Benchmark for ZrAs2 (Pnma)

Volume. Calculations give 19.14 Å³/atom with MACE-MPA-0 (machine-learned potential), 19.38 Å³/atom with DFT (PBE), 19.02 Å³/atom with r2SCAN+rVV10, 19.21 Å³/atom with r2SCAN meta-GGA, 19.32 Å³/atom with PET-OMat-S (machine-learned potential), 18.34 Å³/atom with DFT-LDA, 18.6 Å³/atom with DFT (PBEsol), 21.7 Å³/atom with vdW-DF2, 18.64 Å³/atom with PET-OMAD-S (machine-learned potential) and 19.29 Å³/atom with PET-MAD-S 1.6 (machine-learned potential). Measurements give 18.87 Å³/atom (diffraction).